Computed values

## AuGaS2 in P3m1
DFT (PBEsol) results
remark: doubtful
mean atomic volume: 21.6 Å³/atom

## Rb3V2O2F7 in C2/c, No. 15
PBE+U results
mean atomic volume: 17.6 Å³/atom

## TaVSn2S6TeSe in P3m1, No. 156, +2.4% isotropic strain within the (0001) plane
vdW-DF-cx results
near-Fermi-level density of states (DOS, window half-width ≈ 0.4 eV): 0.431 states/eV per atom
spin polarization ratio near the Fermi energy: 38.77 %
largest single-site spin moment (m_max): 1.403 μB

## CdHgZn2S4 in Cm, -1% biaxial strain in the (100) plane
Stillinger-Weber (force field) results
mean atomic volume: 22.0 Å³/atom

## Sn3SO6 in Cmcm, No. 63, fixed Pb3SO6 cell
rev-vdW-DF2 results
calculated lowest direct band-gap energy E_dir: 2.725 eV

## fcc Ir in Fm-3m
GFN1-xTB (tight binding) results
bulk modulus: 213 GPa
experiment: bulk modulus = 364 GPa

## TiSnS2Se2 in P3m1, No. 156
LAK results
remark: doubtful: the gap is so narrow that the bands may be inverted
harmonic average of the effective mass of holes over crystal directions: 0.614 m_e

## ordered PbS0.875Se0.125 in Fmm2, No. 42
HSE06 hybrid DFT results
calculated band gap E_g: 1.60 eV

## RuFe in Cm, -0.5% biaxial strain in the (001) plane
MACE-MPA-0 (machine-learned potential) results
elastic strain energy: 0.537 meV/atom
avg. in-plane stress (+ = tension): -1.382 GPa

## ordered In0.2Al0.8P in R3m, No. 160
GFN1-xTB (tight binding) results
lowest zone-center optical phonon frequency (negative if imaginary): 42.90 cm^-1

## ScSbSe2Te, two-dimensional (2D) nanosheet
HSE06 hybrid DFT results
calculated lowest direct band-gap energy E_dir: 1.817 eV

## magnesite (MgCO3) in R-3c
r2SCAN meta-GGA results
mean atomic volume: 9.3 Å³/atom
experiment: volume = 9.32 Å³/atom (diffraction)